Co$_2$CrCuO$_4$ (C2/m, no. 12) (-0.5% (001) biaxial strain) was studied in PBEsol, where its mean atomic volume equals 9.9 Å³ per atom.
Ba3Pb2O7 (Fmmm) (on the lattice of Ba3Ti2O7) was studied in PBEsol, where its mean NN distance equals 2.162 angstrom and its average distance from the Pb site to its 6 nearest neighbors equals 2.038 angstrom.
Within optB88-vdW, Co$_5$Ir$_3$Si$_8$ (Cm, no. 8) is found to have a density of states within about 0.4 eV of the Fermi energy of 0.446 states/eV per atom, a spin polarization P close to the Fermi level of -3.23 % and a maximum site-projected spin moment of 0.383 μB.
Within GW (G₀W₀@PBE), tetragonal BTO (P4mm, no. 99) (-1% (001) biaxial strain) is found to have a calculated band-gap energy of 3.42 eV. In the lab, unstrained BaTiO3 (tetragonal, P4mm) shows a band gap of 3.26 eV (298 K).
Within LDA, Br$_2$ClCsPb (P4/mmm, no. 123) (+1% (110) biaxial strain) is found to have a ΔE vs. the undeformed cell of 0.881 meV per atom and an avg. in-plane stress (+ = tension) of 0.376 GPa.
Within rev-vdW-DF2, MoNbSeTe$_3$ (P3m1, no. 156) is found to have a ρ of 7.253 g/cc, a mean NN distance of 2.702 angstrom, an a of 3.548 angstrom, a length of lattice vector c of 13.67 angstrom and an average distance from the Nb site to its 6 nearest neighbors of 2.706 angstrom.
Within PBE, B1 lutetium monotelluride is found to have a B$_0$ of 66 GPa.
Within PET-MAD-S 1.6 (machine-learned potential), Pt$_4$S$_4$SeTe$_3$ (R3m, no. 160) is found to have a B$_0$ of 47 GPa.
MoS$_2$Te$_6$W$_3$ (Pm, no. 6) (under 4 GPa) was studied in PBE+D3(BJ), where its mean atomic volume equals 21.5 Å³ per atom.
CaO$_6$SrTi$_2$ (I-42m, no. 121) (-2.4% (001) biaxial strain) was studied in PBEsol, where its m$_h$* (harmonic average over directions) equals 0.902 mₑ, its ΔE vs. the undeformed cell equals 13.60 meV per atom and its avg. in-plane stress (+ = tension) equals -8.193 GPa.
Within LDA, hexagonal molybdenum phosphide is found to have a mean atomic volume of 14.0 Å³ per atom. In the lab, it shows a volume of 14.35 Å³/atom (diffraction).
AlAsGaSb (R3m, no. 160) was studied in SevenNet-l3i5 (machine-learned potential), where its VRH shear modulus G equals 22.08 GPa, its E$_{Hill}$ equals 57.91 GPa, its elastic tensor component C$_{11}$ equals 78.32 GPa, its elastic tensor component C$_{12}$ equals 33.20 GPa, its elastic tensor component C$_{13}$ equals 35.92 GPa and its elastic tensor component C$_{33}$ equals 96.18 GPa.
LiInO2 (I41/amd) (-1.2% biaxial strain in the (001) plane) was studied in PET-MAD-S 1.6 (machine-learned potential), where its mean atomic volume equals 10.9 Å³ per atom.
GaInN$_3$Sc (Imm2, no. 44) (+1.2% (001) biaxial strain) was studied in PBEsol, where its a equals 3.418 angstrom, its b-axis length equals 3.429 angstrom, its length of lattice vector c equals 14.06 angstrom, its ρ equals 5.470 g/cc, its mean NN distance equals 2.049 angstrom and its d$_{min}$(Ga–first shell) equals 1.994 angstrom.
Within SCAN, Zn2GaAl3O8 (Cm) (+2.4% biaxial strain in the (100) plane, other dimensions held) (remark: doubtful) is found to have a m$_h$* (harmonic average over directions) of 1.523 mₑ.
Within MACE-MPA-0 (machine-learned potential), beta-mercuric sulfide (F-43m, no. 216) is found to have a VRH shear modulus G of 15.16 GPa, an E$_{Hill}$ of 41.17 GPa, an elastic tensor component C$_{11}$ of 58.37 GPa, an elastic tensor component C$_{12}$ of 43.43 GPa, an elastic tensor component C$_{44}$ of 24.25 GPa and a Hill-averaged Poisson ratio of 0.358. Experiment gives HgS (F-43m) a C11 of 81.3 GPa (cubic), a C12 of 62.2 GPa (β, 300 K) and a C44 of 26.4 GPa (cubic).